HSE06 run on In₅NP₄ (R3m, no. 160), +3% strain applied along the [0001] axis finished: calculated energy band gap = 0.0 eV
PBEsol run on cubic BaF2 (Fm-3m), +1.6% biaxial strain in the (110) plane finished: calculated energy band gap = 6.7 eV; vs experiment: unstrained BaF2 (cubic fluorite, Fm-3m): band gap 11.0 eV
LDA (VWN) run on tungsten monoboride (Cmcm, no. 63), in the unit cell of CrB finished: calculated energy band gap = 0.0 eV; vs experiment: unstrained WB (I41/amd): band gap 0 eV (a metal, no gap)
optB86b-vdW run on Y2PtAl (Amm2) finished: calculated energy band gap = 0.0 eV
PBE0 run on InS₆Sb₂Sc (R3m, no. 160), +1.5% (0001) biaxial strain finished: calculated energy band gap = 1.7 eV
PBEsol run on Cd₂Hg₄STe₅ (P3m1, no. 156), +1.5% strain along [1-100], no Poisson relaxation finished: calculated energy band gap = 0.0 eV
HISS run on Pt₂Se₃Te (P3m1, no. 156), +2% strain applied along the [1-100] axis finished: calculated energy band gap = 0.0 eV
rVV10 run on CdPbSeTe (P3m1, no. 156) (remark: doubtful: so small a gap may close between the k-points) finished: calculated energy band gap = 0.0 eV
HSEsol+SOC run on CGePb₂ (P3m1, no. 156) finished: calculated energy band gap = 0.0 eV
r2SCAN run on KAuTe (P63/mmc) finished: calculated energy band gap = 0.0 eV
r²SCAN+D4 run on barium gallate (P2₁, no. 4) finished: calculated energy band gap = 3.9 eV
PBEsol run on Ba₃O₅Zn₂ (Immm, no. 71) finished: calculated energy band gap = 0.3 eV